- La2Ir3RhGe4 (P-4m2), at p = 20 GPa: DFT-r2SCAN volume 16.9 Å³ per atom
- CsNaCd2Sb2 (P-3m1), +1.5% uniaxial strain along [1-100]: DFT-r2SCAN volume 33.0 Å³ per atom
- cubic ZrO2 (Fm-3m): DFT-HSE06 volume 10.9 Å³ per atom [experimental value: volume 11.34 Å³/atom (diffraction)]
- MnNi6Hg (P4/mmm): SevenNet-l3i5 (machine-learned potential) volume 12.0 Å³ per atom
- pyrite-type PtSb2 (Pa-3): SevenNet-0 (machine-learned potential) volume 23.6 Å³ per atom [experimental value: volume 22.28 Å³/atom (diffraction)]
- Ti3Pt4Bi4 (I-42m), -2% biaxial strain in the (100) plane: DFT-PBEsol volume 22.1 Å³ per atom
- SrCo3 (R-3m): DFT-PBEsol volume 17.9 Å³ per atom
- Ti6MoCu (Cmmm): r²SCAN+SOC volume 16.1 Å³ per atom
- Lu3ScSb4 (Pm-3m), -1.5% uniaxial strain along [111]: PET-OMAD-S+D3(BJ) (machine-learned potential) volume 25.6 Å³ per atom
- MnFeF6 (R-3): DFT-PBEsol (remark: not the ground state) volume 13.7 Å³ per atom
- Cd7ZnSeTe7 (R3m), (0001) plane strained biaxially by -2%: DFT-PBEsol volume 32.0 Å³ per atom
- SnMoSe4 (I4_1md): DFT-r2SCAN volume 25.4 Å³ per atom
- Ga5PAs3Sb (Imm2): DFT-r2SCAN volume 23.4 Å³ per atom
- PbSnTeSe (Pmm2), -1.5% uniaxial strain along [100]: DFT-HSE06 volume 31.4 Å³ per atom
- BaMgAu (P-62m), [11-20] axis strained uniaxially by +3%: DFT-PBEsol volume 28.2 Å³ per atom
- GeSiC (I-4m2): DFT-r2SCAN volume 14.0 Å³ per atom
- CuFe4AlTe8 (P-42m): PET-OMat-S (machine-learned potential) (remark: not the ground state) volume 29.0 Å³ per atom
- Co2Ni3Pt5Cu6 (P1), P1-ordered, unlike-pair fraction 47%: DFT-r2SCAN volume 12.7 Å³ per atom
- CoPtNi6 (P-6m2): r²SCAN+rVV10 volume 11.2 Å³ per atom
- Ta2CrRu (Fm-3m): DFT (LDA) volume 14.5 Å³ per atom
- NiReS4 (Cmmm): DFT-r2SCAN volume 17.0 Å³ per atom
- ε-Fe3N: DFT-PBEsol volume 9.7 Å³ per atom [experimental value: volume 10.58 Å³/atom (diffraction)]
- Sc4In3N7 (I4/mmm), +0.5% biaxial strain in the (001) plane: DFT-r2SCAN volume 12.1 Å³ per atom
- BaLaNSe (Pca21): DFT-r2SCAN volume 30.4 Å³ per atom
- MnCoGe (P-62m): PET-OMat-S (machine-learned potential) volume 13.0 Å³ per atom
- HfSn2PtSe8 (P2/m): rev-vdW-DF2 volume 25.2 Å³ per atom
- Ni2AuIn (F-43m): MACE-MPA-0 (machine-learned potential) volume 15.1 Å³ per atom
- SrCu (R-3m), (0001) plane strained biaxially by -0.75%: PET-OMat-S (machine-learned potential) volume 30.7 Å³ per atom
- ZrTi5C4 (P3m1): DFT-HSE06 volume 12.7 Å³ per atom
- TaNbWMo (P4/nmm): DFT-r2SCAN volume 16.8 Å³ per atom
- Fe5In (P-3m1): PET-OMat-S (machine-learned potential) volume 13.1 Å³ per atom
- Ga4S4TeSe (Cm): r²SCAN+D3(BJ) volume 22.9 Å³ per atom